First-principles data

| Formula | Space group | Case | Theory | Volume per atom [Å^3/atom] | observed |
|---|---|---|---|---|---|
| Ti₄CN₃ | #221 | - | RPBE | 10 | - |
| NaMgAs | P4/nmm | at 2 GPa | PBEsol | 22 | NaMgAs (P4/nmm) at ambient pressure: volume 23.26 Å³/atom (diffraction) |
| ZrTa₂ | #139 | +3% uniaxial strain along [001] | PBE | 20 | - |
| Pb₂ZrSnSe₆ | #8 | - | r2SCAN | 34 | - |